Calculated properties

| compound | symmetry | case | functional | remark | result | expt. |
|---|---|---|---|---|---|---|
| HfRu4Zn2Ge | P4/mmm | - | hybrid DFT (HSE06) | - | calculated band gap 0.00 eV | - |
| Y2GeO5 | C2/c | - | DFT-PBEsol | - | formation energy -3.04 eV/atom | - |
| β-KrF2 | P42/mnm | at 2 GPa | r2SCAN+D3(BJ) | - | calculated smallest direct gap 3.464 eV | - |
| cubic RhAgCs2Cl6 | Fm-3m | - | PET-OMAD-S (machine-learned potential) | - | shear modulus (Hill average) 13.48 GPa; Young's modulus (Hill average) 36.00 GPa; elastic constant C11 54.39 GPa; elastic constant C12 27.46 GPa; elastic constant C44 13.49 GPa; Poisson's ratio (Hill average) 0.335 | - |
| Y3ScO6 | R3 | - | DFT-PBEsol | doubtful | hole mass (harmonic mean over directions) 2.617 m_e | - |
| orthorhombic Na2FeC5N6H4O3 | Pnnm | -2% biaxial strain parallel to (001) | DSH | - | calculated band gap 6.06 eV | unstrained Na2FeC5N6H4O3 (Pnnm): optical gap = 2.5 eV (single crystal, along c, 100 K, polarized absorption) |
| tetragonal AuFeHfSi2 | I-4m2 | - | DFT (r2SCAN) | without LO-TO splitting | highest zone-center phonon 567 cm-1 | - |
| InGaP2 | P3m1 | +1.5% biaxial strain in the (0001) plane, other dimensions held | hybrid DFT (HSE06) | - | calculated band gap 1.29 eV | unstrained Ga0.5In0.5P (alloy, F-43m): band gap = 1.9 eV (298 K, direct, random alloy (disordered Ga/In)) |
| rhombohedral ordered ZnS0.2Se0.6Te0.2 | R3m | - | DFT (r2SCAN) | - | density 6.262 g/cm³; mean distance to the nearest neighbour 2.628 Å; lattice constant a 3.761 Å; lattice constant c 46.99 Å; mean distance from the Zn site to its 6 nearest neighbours 2.681 Å | - |
| Zn2InSb2 | I4/mmm | -2.4% biaxial strain in the (110) plane | vdW-DF-cx | - | volume 23.9 Å³/atom | - |
| rhombohedral CaSrCsO6Br | R3 | - | hybrid DFT (HSE06) | doubtful | hole mass (harmonic mean over directions) 3.676 m_e | - |
| Y5Rh2O12 | C2/m | at 16 GPa | DFT-PBEsol | - | density of states within about 0.4 eV of the Fermi level 0.431 states/eV per atom; spin polarisation near the Fermi level -17.63 % | - |
| rhombohedral Zr2Hf2CN3 | R-3m | - | rev-vdW-DF2 | - | volume 12.0 Å³/atom | - |
| tetragonal Sn3Ir4FeLa2 | P-4m2 | - | DFT (r2SCAN) | - | formation energy -0.57 eV/atom | - |
| monoclinic ReSnSe4 | C2/m | - | rVV10 | - | density of states within about 0.2 eV of the Fermi level 0.614 states/eV per atom; spin polarisation near the Fermi level 32.69 %; largest spin moment on one atom 0.951 μB | - |
| orthorhombic ZnCu2GeSe4 | Pmn21 | keeping the Cu2ZnSiSe4 lattice | hybrid DFT (HSE06) | - | onset of strong absorption (10 per μm) 2.211 eV; reflectance at 589 nm 27.55 %; refractive index at 589 nm 3.148; extinction coefficient at 589 nm 0.417; refractive index at 193 nm 2.545; extinction coefficient at 193 nm 1.591 | - |
| monoclinic Na2BaGeSSe3 | Cm | +1% biaxial strain parallel to (001) | hybrid DFT (HSE06) | - | electron effective mass 0.46 m_e | - |
| tetragonal BeMg3N2O | P4/mmm | - | CHGNet 0.3.0 (machine-learned potential) | - | elastic constant C44 49.22 GPa; Poisson's ratio (Hill average) 0.267; longitudinal speed of sound in a polycrystal 8.433 km/s; transverse speed of sound in a polycrystal 4.755 km/s; elastic Debye temperature 722.1 K | - |
| RbLi3S2 | C2/m | +2.25% biaxial strain in the (100) plane, other dimensions held | TASK | - | calculated smallest direct gap 5.601 eV | - |
| Sr2Pd3CdBi4 | P-4m2 | - | r2SCAN+SOC | doubtful: it includes the strain energy of another functional's geometry | formation energy -0.54 eV/atom | - |
| orthorhombic AgK2Cl | Cmcm | - | MACE-MPA-0 (machine-learned potential) | - | volume 35.3 Å³/atom | - |
| tetragonal GaPt2Sc | P4/mmm | - | DFT (LDA) | doubtful | mean Fermi velocity 6.623 10⁵ m/s | - |
| monoclinic Sb2AsTe | C2/m | P2/m configuration, 50% heteroatomic pairs | DFT (r2SCAN) | - | volume 27.7 Å³/atom | - |
| tetragonal BiLa2As | P4/mmm | under 1.5 GPa | SCAN+rVV10 | - | volume 31.9 Å³/atom | - |
| cubic BiAgCs2Br6 | - | under 1.5 GPa | r2SCAN+D3(BJ) | - | calculated smallest direct gap 2.686 eV | BiAgCs2Br6 (Fm-3m): smallest direct gap = 2.5 eV (film, optical absorption) |
| hexagonal UAs | P63/mmc | initial structure: wurtzite | mTASK | - | density of states within about 0.2 eV of the Fermi level 0.347 states/eV per atom; mean Fermi velocity 2.229 10⁵ m/s; spin polarisation near the Fermi level 98.70 %; largest spin moment on one atom 2.709 μB | UAs (rock-salt, Fm-3m): ordered moment = 1.93 μB (for U, neutron scattering) |
| L10 RhV | - | under 6 GPa | WC | - | calculated band gap 0.00 eV | - |
| Ca2MgAg4Al3 | P-4m2 | - | DFT (r2SCAN) | - | density 4.803 g/cm³; mean distance to the nearest neighbour 2.752 Å; mean distance from the Ag site to its first shell of neighbours 2.644 Å | - |
| rhombohedral InCuGe2O6 | R3 | - | DFT (r2SCAN) | - | density of states within about 0.2 eV of the Fermi level 0.435 states/eV per atom | - |
| tetragonal IrNb2Ge2 | P4/mbm | - | DFT-PBEsol | - | volume 15.8 Å³/atom | - |
| L12 FePd3 | Pm-3m | at 5 GPa | WC | - | calculated band gap 0.00 eV | FePd3 (Pm-3m) at ambient pressure: band gap = 0 eV (a metal, no gap) |
| tetragonal CuAs2O4 | P42/mbc | -0.75% biaxial strain parallel to (110) | rev-vdW-DF2 | - | magnetic moment 0.14 μB/atom | unstrained CuAs2O4 (tetragonal trippkeite (schafarzikite type), P42/mbc): saturation moment per atom = 0.15 μB (1.85 K, SQUID magnetization) |